Ca$_{2}$MoO$_{8}$W (I$\bar{4}$, tetragonal) by RPBE (remark: doubtful: it includes the strain energy of another functional's geometry) => E$_{f}$ -2.5 eV/atom
BeS$_{2}$Zn (P$\bar{4}$m2, tetragonal) by LDA => electron effective mass 0.41 m_0
zinc-blende ZnSe (F-43m), +1% biaxial strain in the (001) plane by PBE0@PBE => calculated bandgap energy 3.0 eV; vs expt.: unstrained ZnSe (F-43m): band gap = 2.6 eV (0 K)
CaPd$_{5}$ (P6/mmm, hexagonal) by LDA => cell volume per atom 17 Å3/atom; vs expt.: volume = 16.15 Å³/atom (diffraction)
Bi$_{2}$ClLuO$_{4}$ (P4/mmm, tetragonal) by PBEsol => cell volume per atom 16 Å3/atom; vs expt.: volume = 16.18 Å³/atom (diffraction)
zinc blende beryllium sulfide (F$\bar{4}$3m, cubic), [111] axis strained uniaxially by +0.8% by HSE06 => calculated bandgap energy 4.1 eV; vs expt.: unstrained BeS (F-43m): band gap = 5.5 eV
HfWVC3 (P3m1) by PET-OMAD-S (machine-learned potential) => cell volume per atom 10 Å3/atom
RhTa3 (Pm-3m) by r2SCAN => DOS near E$_{F}$ (about ±0.2 eV) 1.054 states/eV per atom, average v$_{F}$ 3.887 10⁵ m/s
CaGa$_{2}$ (R$\bar{3}$m, rhombohedral) by AM05 => cell volume per atom 24 Å3/atom
CGeTi$_{2}$ MAX phase by PBEsol => a-axis length 3.053 angstrom, cell length c 12.88 angstrom, density 5.759 g cm⁻³, average distance from each atom to its closest neighbor 2.258 angstrom, shortest C–X distance (X in the first shell) 2.104 angstrom, maximum first-shell C–neighbour separation r$_{max}$ 2.104 angstrom; vs expt.: a = 3.07, c = 12.93 Å (MAX phase), density = 5.68 g/cm³ (theoretical density from lattice parameters)
α-magnesium hydride (P4$_{2}$/mnm, tetragonal) by HSE06@PBE => calculated bandgap energy 4.8 eV
cubic rubidium selenide by PBEsol => bulk modulus 15 GPa
γ-CuTi-type AgTi, +3% equibiaxial strain in (001) by r2SCAN (remark: doubtful) => average v$_{F}$ 3.242 10⁵ m/s, elastic strain energy 13.78 meV atom⁻¹
ordered Sc$_{0.5}$In$_{0.5}$N (P4/mmm, tetragonal) by PBEsol => calculated bandgap energy 0.6 eV
Au$_{2}$K (P6/mmm, hexagonal) by PET-MAD-S 1.6 (machine-learned potential) => cell volume per atom 29 Å3/atom; vs expt.: Au2K (P63/mmc): volume = 22.34 Å³/atom (diffraction)
FeSi-type AlPt, pressurized to 2.5 GPa by PBEsol => bulk modulus 215 GPa
AlAsIn$_{2}$P$_{2}$ (I$\bar{4}$m2, tetragonal) by mBJ => orientationally averaged effective hole mass (harmonic average) 0.271 m_0
AlCoIrTi (P4mm, tetragonal) by PBEsol => cell volume per atom 13 Å3/atom
CoPZr (F$\bar{4}$3m, cubic) by HSEsol => calculated bandgap energy 2.0 eV
rock-salt ScSe (Fm-3m) by PBEsol => Θ$_{D}$ (elastic) 355.2 K
Heusler GaNbNi$_{2}$ by LDA => cell volume per atom 13 Å3/atom
CsCl-type AuLu by RPBE => cell volume per atom 23 Å3/atom; vs expt.: volume = 21.35 Å³/atom (diffraction)
zinc-blende AlAs (F-43m), +4.5% uniaxial strain along [001] by GW (G₀W₀@PBE) => calculated bandgap energy 1.8 eV; vs expt.: unstrained AlAs (F-43m): band gap = 2.16 eV
BeCdSSe (P3m1, trigonal) by LDA => orientationally averaged effective hole mass (harmonic average) 0.444 m_0